{"compound": "L12 Mn3Pt", "space_group": "Pm-3m, #221", "method": "PBEsol", "net magnetic moment [μB/atom]": 0.43}
{"compound": "Nb5Fe", "space_group": "P4/mmm, #123", "method": "r²SCAN+rVV10", "net magnetic moment [μB/atom]": 0.10}
{"compound": "PdNO2F6", "space_group": "Cmmm, #65", "system": "at a pressure of 1.5 GPa", "method": "rVV10", "net magnetic moment [μB/atom]": 0.10}
{"compound": "NiGaO3", "space_group": "P63/mmc, #194", "system": "biaxial ε_∥ = +0.5%, (11-20) plane", "method": "HSE06", "net magnetic moment [μB/atom]": 0.20}
{"compound": "MoVSe4", "space_group": "P-6m2, #187", "method": "HSE06+D3(BJ)", "net magnetic moment [μB/atom]": 0.17}
{"compound": "Co5IrNi3", "space_group": "P31m, #157", "method": "PBEsol", "net magnetic moment [μB/atom]": 1.11}
{"compound": "EuY2O4I", "space_group": "P4/mmm, #123", "method": "PBEsol", "net magnetic moment [μB/atom]": 0.75}
{"compound": "BaCoAsO6", "space_group": "P312", "method": "PBEsol+SOC", "net magnetic moment [μB/atom]": 0.22}
{"compound": "CuSiO3", "space_group": "Pmma, #51", "system": "under uniaxial strain of +1.5% in the [010] direction", "method": "HSE06+D3(BJ)", "remark": "not the ground state", "net magnetic moment [μB/atom]": 0.20}
{"compound": "CoNiIn2", "space_group": "P4/mmm, #123", "method": "r2SCAN", "net magnetic moment [μB/atom]": 0.29}
{"compound": "Cu2NiSiO4", "space_group": "P2/m", "method": "AM05+U", "net magnetic moment [μB/atom]": 0.25}
{"compound": "inverse Heusler Fe2CoSi", "system": "biaxial ε_∥ = +1.5%, (001) plane", "method": "LDA", "net magnetic moment [μB/atom]": 1.17, "experiment": "unstrained Fe2CoSi (F-43m): saturation moment per atom = 1.22 μB (polycrystal, 5 K, SQUID magnetometry at 5 T)"}
{"compound": "RbCrTeS", "space_group": "Cm, #8", "method": "optB86b-vdW+U", "net magnetic moment [μB/atom]": 0.75}
{"compound": "NbNiCo4", "space_group": "F-43m", "system": "on the lattice of NbRhCo4", "method": "HSE06", "net magnetic moment [μB/atom]": 1.11}
{"compound": "Fe2Co", "space_group": "I4/mmm, #139", "system": "at a pressure of 12 GPa", "method": "LDA", "net magnetic moment [μB/atom]": 2.25}
{"compound": "IrNiCu", "space_group": "P3m1", "method": "r2SCAN", "net magnetic moment [μB/atom]": 0.37}
{"compound": "CrIr3", "space_group": "Pm-3m, #221", "system": "biaxial ε_∥ = +1.5%, (110) plane", "method": "PBEsol", "net magnetic moment [μB/atom]": 0.30}
{"compound": "PtNi2Co3", "space_group": "P4/mmm, #123", "method": "WC", "net magnetic moment [μB/atom]": 1.13}
{"compound": "VFe2ScN", "space_group": "P4/mmm, #123", "method": "r2SCAN", "net magnetic moment [μB/atom]": 0.22}
{"compound": "Ba2RuInO6", "space_group": "Fm-3m", "method": "HSEsol", "remark": "not the ground state", "net magnetic moment [μB/atom]": 0.30}
{"compound": "VFeRhPt", "space_group": "Pmmm", "system": "+1% uniaxial strain along [001]", "method": "optB88-vdW", "remark": "doubtful", "net magnetic moment [μB/atom]": 0.43}
{"compound": "ZrCoNiSi2", "space_group": "I-4m2, #119", "system": "under uniaxial strain of +1% in the [001] direction", "method": "AM05", "net magnetic moment [μB/atom]": 0.00}
{"compound": "D022 VPt3", "space_group": "I4/mmm", "system": "+0.75% uniaxial strain along [110]", "method": "r²SCAN+D3(BJ)", "net magnetic moment [μB/atom]": 0.26, "experiment": "unstrained VPt3 (I4/mmm): saturation moment per atom = 0.025 μB (4.2 K, high-field magnetization to 150 kOe)"}
{"compound": "VCrPt4", "space_group": "Pmmm", "system": "+3% uniaxial strain along [010]", "method": "v2-sregTM", "net magnetic moment [μB/atom]": 0.31}